## Cu (copper)
DFT-PBEsol results
unit-cell parameter a: 3.563 Å
mass density: 9.333 g/cm3
mean nearest-neighbour distance: 2.519 Å
lab value: a = 3.61 Å (fcc, 298 K), density = 8.96 g/cm³ (fc cubic, 293 K)

## LiI [P63mc]
DFT-r2SCAN results
unit-cell parameter a: 4.528 Å
cell length c: 7.369 Å
mass density: 3.397 g/cm3
mean nearest-neighbour distance: 2.769 Å
shortest I–neighbor distance in the first coordination shell: 2.769 Å
d$_{max}$ from I to its first coordination shell: 2.773 Å
lab value: LiI (Fm-3m): density = 4.06 g/cm³ (activated scintillator); LiI (P63mc): a = 4.514, c = 7.311 Å (film, X-ray diffraction)

## ZnSe (zinc monoselenide)
DFT-PBEsol results
unit-cell parameter a: 5.634 Å
mass density: 5.362 g/cm3
mean nearest-neighbour distance: 2.439 Å
lab value: a = 5.653 Å (diamond-like), density = 5.27 g/cm³ (Irtran 4)

## AlScN$_2$ [P3m1], -1.5% (0001) biaxial strain
DFT-PBEsol results
unit-cell parameter a: 3.278 Å
cell length c: 5.208 Å
mass density: 3.425 g/cm3
mean nearest-neighbour distance: 1.934 Å
shortest Al–neighbor distance in the first coordination shell: 1.883 Å
d$_{max}$ from Al to its first coordination shell: 1.961 Å

## hexagonal magnesium diboride
DFT-PBEsol results
unit-cell parameter a: 3.066 Å
cell length c: 3.491 Å
mass density: 2.684 g/cm3
mean nearest-neighbour distance: 2.009 Å
shortest Mg–neighbor distance in the first coordination shell: 2.486 Å
d$_{max}$ from Mg to its first coordination shell: 2.486 Å
lab value: a = 3.083, c = 3.521 Å, density = 2.633 g/cm³ (AlB2 type, powder, calculated from lattice constants, X-ray)

## MgAgSb (magnesium silver antimonide) [F-43m]
DFT-PBEsol results
unit-cell parameter a: 6.471 Å
mass density: 6.224 g/cm3
mean nearest-neighbour distance: 2.802 Å
shortest Mg–neighbor distance in the first coordination shell: 2.802 Å
d$_{max}$ from Mg to its first coordination shell: 2.802 Å

## Al$_2$InBN$_4$ [P-42m], -1% [001] uniaxial strain
DFT-PBEsol results
unit-cell parameter a: 4.388 Å
cell length c: 4.227 Å
mass density: 4.808 g/cm3
mean nearest-neighbour distance: 1.768 Å
shortest B–neighbor distance in the first coordination shell: 1.647 Å
d$_{max}$ from B to its first coordination shell: 1.647 Å

## Zn$_2$SrSb$_2$ [P-3m1]
DFT-PBEsol results
unit-cell parameter a: 4.477 Å
cell length c: 7.600 Å
mass density: 5.814 g/cm3
mean nearest-neighbour distance: 2.808 Å
lab value: a = 4.5, c = 7.716 Å (polycrystal, powder X-ray diffraction)

## wurtzite BP [P63mc], at 4 GPa
DFT-PBEsol results
unit-cell parameter a: 3.155 Å
cell length c: 5.236 Å
mass density: 3.073 g/cm3
mean nearest-neighbour distance: 1.938 Å
shortest B–neighbor distance in the first coordination shell: 1.938 Å
d$_{max}$ from B to its first coordination shell: 1.958 Å
lab value: BP (cubic, F-43m) at ambient pressure: density = 2.97 g/cm³

## GaSb (gallium(III) antimonide)
DFT-PBEsol results
unit-cell parameter a: 6.112 Å
mass density: 5.570 g/cm3
mean nearest-neighbour distance: 2.647 Å
shortest Sb–neighbor distance in the first coordination shell: 2.647 Å
d$_{max}$ from Sb to its first coordination shell: 2.647 Å
lab value: a = 6.1 Å (300 K), density = 5.614 g/cm³ (zincblende)

## BaMg2Sb2 [P-3m1], -0.8% biaxial strain in the (0001) plane
DFT-PBEsol results
unit-cell parameter a: 4.724 Å
cell length c: 8.102 Å
mass density: 4.555 g/cm3
mean nearest-neighbour distance: 2.992 Å
shortest Sb–neighbor distance in the first coordination shell: 2.873 Å
d$_{max}$ from Sb to its first coordination shell: 2.904 Å
lab value: unstrained BaMg2Sb2 (Al2CaSi2 type, P-3m1): a = 4.77, c = 8.1 Å (X-ray diffraction), density = 4.47 g/cm³ (X-ray density)

## cubic perovskite caesium cadmium fluoride
DFT-PBEsol results
unit-cell parameter a: 4.471 Å
mass density: 5.617 g/cm3
mean nearest-neighbour distance: 2.421 Å
lab value: a = 4.467 Å (cubic perovskite, 300 K, synchrotron powder x-ray diffraction), density = 5.639 g/cm³ (perovskite (cubic), 298 K, X-ray)